Simulation summary

Compound; Symmetry; Case; Functional; Remark; Result; measured
yttrium thorium phosphide (YTh3P8); Pm; Cl_P (site 7 of 8), 1 in 16; GGA-PBEsol; -; density of states N(E) averaged over approximately EF ± 0.4 eV 0.183 states/eV per atom; -
zirconium platinum selenide (Zr3PtSe8); -; sheet; GGA-PBEsol; -; "average nearest-neighbor distance 2.595 angstrom; vertical distance between the top and bottom atoms 3.197 angstrom; length of lattice vector a 7.335 angstrom; mean Pt–neighbor distance (6 nearest neighbors) 2.553 angstrom; mean Zr–neighbor distance (6 nearest neighbors) 2.677 angstrom"; -
zirconium titanium niobium nitride (ZrTiNbN3); Imm2; (010) face, 4.4 Å film; r²SCAN; -; calculated Eg 0.0 eV; -
diamond-cubic germanium(001) surface; -; 12.8 Å film, hydrogen-capped; GGA-PBE; -; conduction band minimum below the vacuum level 4.0 eV; -
In5P3Sb2; R3m; (11-20) surface, 6.5 Å film; GGA-PBEsol; -; conduction band minimum below the vacuum level 4.6 eV; -
Cd2MgSe3; I-4m2; -; GGA-PBEsol; -; "length of lattice vector a 4.282 angstrom; c-axis length 18.00 angstrom; ρ_calc 4.889 g cm⁻³; average nearest-neighbor distance 2.603 angstrom; closest atom–atom distance 2.572 angstrom"; -
calcite-type InBO3; R-3c; -; r2SCAN0+D4; -; "calculated largest energy gap near the Fermi level 5.522 eV; calculated E_LUMO − E_HOMO 5.522 eV"; band gap 5.4 eV (powder)
MoReS2Te2; Imm2; -; MACE-MPA-0 (machine-learned potential); -; V/N 22 Å3/atom; -
ZnSnO3 (zinc tin trioxide); C2/m; In_Sn, 1 in 6; GGA-PBEsol; -; "total spin moment per cell 1 μB; largest atomic spin magnetic moment 0.118 μB"; -
Li4Br3Cl; Pm-3m; -; GGA-PBE; -; E_mix (ref. LiBr and LiCl, both Fm-3m) 11.47 meV per atom; -
vanadium cobalt tin silicide (V4Co4SnSi3); P-43m; -; GGA-PBE; -; calculated Eg 0.5 eV; -
NaCl; -; (110) film, about 8 Å thick; PBE+rVV10L; -; VBM depth below vacuum 6.4 eV; -
Ni3Sn2Bi2; C2/m; (001) surface, 10.5 Å film; r²SCAN; -; specific surface energy 0.4 J/m^2; -
intermetallic NiFe; R-3m; -; GGA-PBEsol; -; "density of states N(E) averaged over approximately EF ± 0.2 eV 0.908 states/eV per atom; mean magnitude of the group velocity on the Fermi surface 3.495 10⁵ m/s; electron spin polarization in an energy window around EF -46.20 %; largest atomic spin magnetic moment 2.399 μB"; Fe0.5Ni0.5 (alloy, Fm-3m): ordered moment 2.6 μB (for Fe, neutron diffraction and magnetometry)
InScCdO4; R3m; -; GGA-PBEsol; -; "length of lattice vector a 6.896 angstrom; c-axis length 27.78 angstrom"; -
VGe2As; R3m; -; rev-vdW-DF2; -; calculated Eg 0.0 eV; -
B2 rubidium iodide; -; -; PBE0@PBE; -; "calculated largest energy gap near the Fermi level 5.274 eV; calculated E_LUMO − E_HOMO 5.274 eV"; RbI (rocksalt, Fm-3m): band gap 6.1 eV
monoclinic hafnium dioxide; P21/c; Zr_Hf, 1 in 8; HSE06@PBE; -; "calculated largest energy gap near the Fermi level 5.765 eV; calculated E_LUMO − E_HOMO 5.765 eV"; undoped HfO2 (monoclinic, P21/c): band gap 5.8 eV
indium gallium selenide (InGaSe2); R3m; sheet, 2 layers; PBE+D3(BJ); doubtful; conduction band minimum below the vacuum level 4.7 eV; -
ScTaO4 (scandium orthotantalate); C2/c; Vac_O^0 (4-fold site), 24-atom cell, from the pure elements; GGA-PBE; -; ΔEf 5.6 eV; -
ZrTiSi4; Amm2; (010) surface, 7.1 Å film; DFT-LDA; -; "average nearest-neighbor distance 2.477 angstrom; film thickness measured between the outermost atomic centers 5.889 angstrom; closest atom–atom distance 2.365 angstrom"; -
cubic boron antimonide(110) surface; -; 3.7 Å film; GGA-PBE; -; "average nearest-neighbor distance 2.204 angstrom; film thickness measured between the outermost atomic centers 2.218 angstrom; closest atom–atom distance 2.204 angstrom"; -
LiNiOS(11-20) surface; P3m1; 6.0 Å film; BLYP; -; density of states N(E) averaged over approximately EF ± 0.2 eV 0.697 states/eV per atom; -
Hf4CN(100) surface; Cmmm; 15.0 Å film; GGA-PBEsol; -; density of states N(E) averaged over approximately EF ± 0.2 eV 0.590 states/eV per atom; -
SnPS3; R-3; sheet, 1 layer; rev-vdW-DF2; -; VBM depth below vacuum 6.0 eV; -
Si3C2Sn; Cmc21; -; GGA-PBEsol; -; V/N 14 Å3/atom; -
wurtzite gallium mononitride; P63mc; Zn_Ga, 1 in 18; GGA-PBEsol; -; "length of lattice vector a 3.182 angstrom; c-axis length 5.202 angstrom; average bond length at the dopant site (4 nearest neighbors) 2.004 angstrom; per-atom volume change ΔV/V0 0.236 %"; -
osmium tin sulfide (OsSnS); Pmn21; (100) face, 6.1 Å film; GGA-PBE; -; VBM depth below vacuum 4.3 eV; -
K2ClBr(11-20) surface; R-3m; 4.5 Å film; GGA-PBE; -; VBM depth below vacuum 5.9 eV; -
fluorite-type lutetium dihydride(110) surface; -; 7.0 Å film; GGA-PBEsol; -; "film thickness measured between the outermost atomic centers 5.465 angstrom; closest atom–atom distance 2.024 angstrom"; -
bct elemental tin(100) surface; I4/mmm; 9.9 Å film; LDA (VWN); -; calculated Eg 0.0 eV; bulk Sn (α (gray tin)): band gap 0.0 eV
titanium palladium silicide (TiPdSi2); Pmn21; -; PET-OMat-S (machine-learned potential); without LO-TO splitting; maximum zone-center phonon frequency (no LO-TO splitting) 373 cm-1; -